Q: What does PET-MAD-S 1.6+D3(BJ) (machine-learned potential) give for B4NSb3 (Pmm2)?
A: The formation energy from the elements is 0.48 eV/atom.

Task: estimate the PBE result for ordered W₀.₅Mo₀.₅N (C2/c, no. 15) (remark: doubtful: the cells may differ in a second way, such as a distortion that only some of them made, so their differences needn't come from the stated change).
Answer: formation energy from the elements -0.31 eV/atom

Task: estimate the PBEsol result for GaAlO₃ (R3c, no. 161) (-3% [0001] uniaxial strain, lateral dimensions fixed).
Answer: E(ε) − E(0) 10.79 meV per atom and longitudinal stress in uniaxial tension (+) or compression (−) -12.20 GPa

Q: What does PBE give for Cd₂SnS₂Se (P3m1, no. 156) (lattice fixed to that of Cd₂ZnS₂Se)?
A: The average nearest-neighbor distance is 2.492 Å and the average Sn-site bond length (4 nearest neighbors) is 2.657 Å.

Q: What does PBE give for Ba₂NCl (R3̄m, no. 166) (lattice fixed to that of Pb₂NCl)?
A: The calculated bandgap energy is 0.59 eV.

Q: What does PBE give for LaSnAlTiO6 (F-43m) (remark: without LO-TO splitting)?
A: The maximum zone-center phonon frequency (no LO-TO splitting) is 777 1/cm.

Q: What does PBEsol give for KTl2AsO4 (I-42m) (remark: doubtful)?
A: The average high-frequency dielectric constant is 5.159 and the directionally averaged long-wavelength refractive index is 2.271.

Task: estimate the GFN1-xTB (tight binding) result for ordered Ge₀.₇₅Si₀.₂₅ (P4̄m2, no. 115).
Answer: frequency of the lowest Γ-point optical mode (negative values denote imaginary frequencies) 68.95 1/cm

Task: estimate the MS2 result for Rb₂KAsF₆ (Fm3̄m, no. 225) (+2.25% [001]/[110] shear strain) (remark: doubtful).
Answer: hole conductivity effective mass (directional harmonic mean) 2.034 m_0

Task: estimate the revPBE result for ordered Al₀.₅Sc₀.₅N (C2/m, no. 12).
Answer: formation energy from the elements -1.30 eV/atom

Q: What does Stillinger-Weber (force field) give for CdS (R3m, no. 160)?
A: The V/N is 24.8 A^3/atom.
When CdS (F-43m) is measured, the volume is 24.81 Å³/atom (diffraction).

Task: estimate the PBE result for wurtzite CdSe (+2.4% equibiaxial strain in (0001), other strain components zero).
Answer: hole conductivity effective mass (directional harmonic mean) 0.146 m_0, E(ε) − E(0) 9.421 meV per atom and ⟨σ_∥⟩ (tension positive) 2.235 GPa
When unstrained CdSe (P63mc) is measured, the hole mass is 0.6 m_e (density-of-states).

Task: estimate the PBE result for GeSi₂O₆ (C2, no. 5) (ε_biax = +1.5% in the (010) plane).
Answer: strain perpendicular to the (010) plane -0.469 %

Task: estimate the PBE+U result for SbFe₇O₁₂ (Cm, no. 8).
Answer: magnetic moment per atom 0.25 μ_B/atom

Task: estimate the PBE result for Ru₂Si (Pnma, no. 62) (lattice fixed to that of Ni₂Si).
Answer: DOS near E_F (about ±0.4 eV) 0.587 states/eV per atom

Task: estimate the PBEsol result for PbTi₂NbO₆ (R32, no. 155).
Answer: magnetic moment per atom 0.00 μ_B/atom